Computed values

GaIn$_2$Zr (space group I4/mmm, tetragonal), at 1.5 GPa by PET-MAD-S 1.6 (machine-learned potential) (remark: without LO-TO splitting) => highest zone-center phonon 197 cm⁻¹
NbRu$_2$ (space group P6$_3$/mmc, hexagonal), on the lattice of MoRu2 by DFT-LDA => density of states within about 0.2 eV of the Fermi level 0.951 states/eV per atom
Nb$_2$VW$_3$ (space group P4/mmm, tetragonal) by vdW-DF3-opt2 => volume 16.0 Å³ per atom
Ag2CdSiS4 (space group Pmn21), +3.6% shear strain between [010] and [100] by TASK => calculated band gap 2.45 eV; vs expt.: unstrained Ag2CdSiS4 (Pmn21): band gap 2.56 eV (powder, diffuse reflectance)